DFT results

Compound; Symmetry; Method; Volume [Å³ per atom]; expt.
Gd2W4O15; P21/c; r2SCAN; 16.3; -
Ag3Al5; Cm; r2SCAN+rVV10; 16.2; -
cubic Ag3PO4; -; HSEsol; 13.3; volume = 13.68 Å³/atom (diffraction)
Fe7Ga(PO4)8; P1; r2SCAN+U; 15.7; -
Ce2ThO6; Immm; r2SCAN; 13.8; -
ordered inverse spinel Zn2SnO4; P4322; r2SCAN; 11.6; -
CaV2O6; C2/m; r2SCAN; 12.3; -
Zn2Ta2O7; P-1; r2SCAN; 12.5; -